Calculations on Ni₂CrCd₅O₈ [P4/mmm] with HSEsol yield a highest spin magnetic moment among all atomic sites of 2.656 μ_B.
With PBEsol, we obtain for AmBr₃ [P6₃/m] a bulk elastic modulus of 31 GPa.
With MACE-MPA-0 (machine-learned potential), we obtain for TiFeCo4 [F-43m] an enthalpy of formation of -0.12 eV per atom.
Calculations on Ga₃PtY₄ [Imm2] (at 2 GPa) with r2SCAN+SOC yield a calculated VBM–CBM gap of 0.00 eV.
Calculations on Pt2SnGeSe2 [P21] (-1.5% biaxial strain in the (001) plane) with PBEsol yield a volume of 19.0 Å³/atom.
With rev-vdW-DF2, we obtain for ordered SnSe₀.₇₅Te₀.₂₅ [Pm] a mean distance d_avg of the 3 nearest atoms from the Sn site of 2.862 Å.
Experimentally, C8H24N6NiO4 (P-1) has a volume of 8.43 Å³/atom (296 K, diffraction). With LDA+U, we obtain for C₈H₂₄N₆NiO₄ [P-1] a volume of 7.2 Å³/atom.
Calculations on Ag₂InYBa₂S₂Se₄ [C2/m] (-0.75% uniaxial strain along [100]) with MACE-MPA-0 (machine-learned potential) yield an E_strain of 0.225 meV atom⁻¹ and a uniaxial normal stress (compression negative) of -0.362 GPa.
Calculations on RhCs₃O₄ [I4/mmm] with optB88-vdW (remark: doubtful: it includes the strain energy of another functional's geometry) yield an enthalpy of formation of -1.36 eV per atom.
Calculations on NaZnGa2 [Cmcm] with MACE-MPA-0 (machine-learned potential) yield a volume of 19.5 Å³/atom.
With rMS-RPBEl, we obtain for Ge6Si3C [R3m] an electronic density of states near the Fermi level (within about 0.2 eV) of 0.054 states/eV per atom.
With HSE06, we obtain for InPd₂Mn [Fm-3m] (+1% biaxial strain in the (001) plane) a calculated VBM–CBM gap of 0.00 eV.